At the LDA level, BiSbSe₂Te [P2₁/m] (remark: doubtful: the gap is so narrow that the bands may be inverted) shows an electron effective mass of 0.10 m_0. According to LDA, the (100) face of Sr₂Pd₂Ga [Immm] (8.6 Å thick film) has a density of states N(E) averaged over approximately E_F ± 0.2 eV of 0.658 states/eV per atom. At the r2SCAN level, neutral Sc_Ta in Ba₂ScTaO₆ [P4/mmm] (40-atom simulation cell, with respect to the elemental phases) shows a defect formation enthalpy ΔH_f of 4.06 eV. At the HSE06 level, neutral Si_Mg in Mg₂LaSi₂ [P4/mmm] (40-atom supercell) shows a density of states N(E) averaged over approximately E_F ± 0.4 eV of 0.298 states/eV per atom. According to AM05, Se_V in zircon scandium orthovanadate (1 out of 6) has a computed largest energy gap near the Fermi level of 1.988 eV and a computed occupied-unoccupied gap of 0.000 eV. Measurements on undoped ScVO4 (I41/amd) find an optical gap of 3.49 eV (77 K, lowest band of the luminescence excitation spectrum). At the r2SCAN level, Co2CuPtNi3 [P-1] shows a net magnetization of 0.91 μB per atom. According to r2SCAN, Cu₄Zn₂SnPbS₈ [Pm] has a density of states N(E) averaged over approximately E_F ± 0.4 eV of 0.234 states/eV per atom and a mixing energy relative to Cu₂ZnSnS₄ and Cu₂ZnPbS₄ in the Pmn21 structure of 1.016 meV per atom. At the optB86b-vdW level, BaPd2Sb2 [P4/nmm] shows a computed band gap of 0.00 eV. According to HSE06, the (101̄0) face of VNiGa [P6₃/mmc] (10.7 Å thick film) has a density of states N(E) averaged over approximately E_F ± 0.2 eV of 0.626 states/eV per atom. At the r2SCAN level, PuRh₃ [Pm3̄m] (remark: doubtful: the reference from which the result counts may be unsound) shows a formation enthalpy of 0.03 eV atom⁻¹. As measured, it has a formation enthalpy of -198 kJ/mol (298 K, Knudsen effusion mass spectrometry). At the PBEsol level, Ca4Mg3CoS8 [Fmm2] shows a maximum atom-resolved spin moment of 0.854 μ_B. According to PBEsol, a vanadium substitutional on Mo in MoCo₄Pt [F4̄3m] (1 out of 4) (remark: doubtful) has a density of states N(E) averaged over approximately E_F ± 0.4 eV of 1.471 states/eV per atom, a spin polarisation in the vicinity of the Fermi level of -47.06 %, a total magnetization of the cell of 13.96 μ_B and a maximum atom-resolved spin moment of 1.013 μ_B.